Computed values

At the PBEsol level, RhBi (#63) shows an average volume per atom of 19.6 A^3/atom. Experiment gives RhBi (P63/mmc) a volume of 20.55 Å³/atom (diffraction). At the r²SCAN+rVV10 level, CsSc17Hf8Se28S14 (#12) shows an average volume per atom of 26.2 A^3/atom. At the r²SCAN+rVV10 level, TaS (#11) shows an average volume per atom of 15.5 A^3/atom. At the r²SCAN level, Pt3InSn5 (#12) shows an average volume per atom of 21.8 A^3/atom. At the r²SCANh level, Mg11RuW12O48 (P2) shows an average volume per atom of 11.0 A^3/atom. At the r²SCAN level, CuAl2Cr3S8 (R3m) shows an average volume per atom of 17.5 A^3/atom. According to r²SCAN, Cu4Mg7InAl4Se16 (#81) has an average volume per atom of 24.3 A^3/atom. At the r²SCAN level, NiPd3AlSi3 (#146) shows an average volume per atom of 13.4 A^3/atom. At the r²SCAN+rVV10 level, SnTe (#62) shows an average volume per atom of 32.4 A^3/atom. Experiment gives SnTe (Fm-3m) a volume of 31.11 Å³/atom (diffraction). According to r²SCAN, IrCu2Zn (#12) has an average volume per atom of 12.8 A^3/atom. According to r²SCAN, Hf3TlB5 (#187) has an average volume per atom of 12.2 A^3/atom. According to r²SCAN, Ge3SiO8 (#121) has an average volume per atom of 11.5 A^3/atom. At the r²SCAN level, Cr3Si4 (I4/mmm) shows an average volume per atom of 11.6 A^3/atom. At the r²SCAN+rVV10 level, K5Th4Ir12Si12 (Cmmm) shows an average volume per atom of 23.8 A^3/atom. At the r²SCAN level, Si8O17 (#44) shows an average volume per atom of 18.0 A^3/atom. At the r²SCAN level, Ca16NiS15 (#229) shows an average volume per atom of 23.1 A^3/atom.